First-principles data

Crystal; Space group; Case; Theory; Remark; Result; expt.
Mo3O8Zn2; No. 186; -; r2SCAN0; doubtful: this method may have relaxed the cell to another structure than the given one; "computed largest energy gap near the Fermi level 2.687 eV; computed gap between the highest occupied and lowest unoccupied levels 2.687 eV"; band gap = 1.75 eV (polar hexagonal A2Mo3O8 (kamiokite type), single crystal, optical transmittance)
Ru5V3; No. 55; Hf on the vanadium site (8-fold site), site fraction 1/12; r2SCAN+rVV10; doubtful: it includes the strain energy of another functional's geometry; substitution energy E_sub 0.4 eV; -
AgCu6; No. 139; Zn on the Ag site, site fraction 1/5; r2SCAN+SOC; -; density of electronic states g(E) within roughly 0.4 eV on either side of the Fermi level 0.280 states/eV per atom; -
CdHgMgTe3 (010); No. 8; film thickness 9.2 Å; HSE06; -; γ_surf 0.2 J/m^2; -
Pb7S3Se3Te; No. 1; Ga on the Pb site (site 2 of 7), site fraction 1/14; PBEsol; -; substitution energy E_sub 0.9 eV; -
AgIr2Mg6 (10-10); No. 164; film thickness 7.9 Å; PBEsol; -; γ_surf 1.4 J/m^2; -
sodium manganese silicate; No. 7; neutral Na vacancy (site 2 of 2), 32 atoms/cell; r2SCAN+rVV10; -; "computed largest energy gap near the Fermi level 2.103 eV; computed gap between the highest occupied and lowest unoccupied levels 0.000 eV"; -
AuIn4Ni2; -; (10-11) thin film, approximately 7 Å thick, indexed in the unit cell of the ordered structure; r2SCAN; -; density of electronic states g(E) within roughly 0.2 eV on either side of the Fermi level 0.544 states/eV per atom; -
BaHfP2 (11-20); No. 166; film thickness 7.8 Å; HSE06; -; electron affinity (EA) 2.7 eV; -
Zr2CrTiMn2; Cmcm; -; PET-OMat-S (machine-learned potential); -; elastic-constant Debye temperature TD 300.9 K; -
InSn2Y2; No. 127; neutral In vacancy, 30-atom supercell, referenced to the pure elements; PET-OMat-S (machine-learned potential); -; energy of formation 0.3 eV; -
Ge3Si3C4; C2; Ga substituting for Si (site 3 of 3), 1 in 15; r2SCAN; -; "cell parameter a 4.626 Å; b lattice parameter 24.05 Å; c 3.281 Å; average of the 2 shortest interatomic distances from the doping site 2.013 Å; relative change in mean atomic volume 0.111 %"; -
MnCoTe2; P-4m2; sheet, 1 layer; rVV10; doubtful: the cells may be in different spin or electronic states, so their differences needn't come from the stated change; total magnetic moment per atom 0.9 Bohr magnetons per atom; -
AlAs3Ga3Sb (11-20); No. 160; film thickness 6.1 Å; HSEsol; -; computed direct band gap 0.859 eV; -
2H-tin(IV) sulfide; No. 164; neutral H interstitial defect, 27-atom supercell, S-rich conditions; SevenNet-0+D3(BJ) (machine-learned potential); -; energy of formation -0.1 eV; -
IrPdW6; No. 200; -; optB88-vdW; -; ΔHf 0.1 eV per atom; -